Calculated properties

* monoclinic lithium silver manganese oxide Li₃AgMn₂O₆ [C2/m, #12]: PBE+U total magnetic moment per atom 0.00 μB/atom
* hexagonal indium gallium iron telluride In₂GaFeTe₆ [P6̄m2, #187]: r2SCAN+rVV10 total magnetic moment per atom 0.35 μB/atom
* rhombohedral Mg₂LaNi₉ intermetallic [R3̄m, #166], +1% (0001) biaxial strain: optB88-vdW total magnetic moment per atom 0.15 μB/atom
* tetragonal magnesium manganese oxide Mg₄MnO₅ [I4/mmm, #139], +2% (001) biaxial strain: PBE total magnetic moment per atom 0.49 μB/atom
* tetragonal chromium tantalum nitride CrTaN₂ [P4/mmm, #123], fixed TiTaN₂ cell: LAK total magnetic moment per atom 0.69 μB/atom
* monoclinic molybdenum tin selenide MoSn₂Se₆ [C2/m, #12]: r²SCAN (remark: not the ground state) total magnetic moment per atom 0.17 μB/atom
* trigonal MnCdPI [P3m1, #156], fixed MnNiPI cell: PBEsol total magnetic moment per atom 0.76 μB/atom
* D019 Fe3Sn [P63/mmc]: PBE total magnetic moment per atom 1.72 μB/atom [experimental value: saturation moment per atom = 1.7 μB (single crystal, 2 K, SQUID magnetometry)]
* orthorhombic titanium vanadium oxide TiVO₄ [Imm2, #44]: RPBE total magnetic moment per atom 0.17 μB/atom
* hexagonal LuFe₆Ge₃Si₃ [P6̄m2, #187], +0.8% uniaxial deformation along [0001]: PBE total magnetic moment per atom 0.55 μB/atom
* rhombohedral lanthanum scandium iron oxide LaScFe₂O₆ [R32, #155]: PBEsol total magnetic moment per atom 0.58 μB/atom
* rhombohedral lanthanum iron oxide LaFeO₃ [R3̄c, #167]: PBEsol total magnetic moment per atom 0.58 μB/atom [experimental value: LaFeO3 (orthorhombic perovskite, Pnma): saturation moment per atom = 0.0088 μB (single crystal, in a saturating field, weak ferromagnetic moment of canted antiferromagnet, bulk)]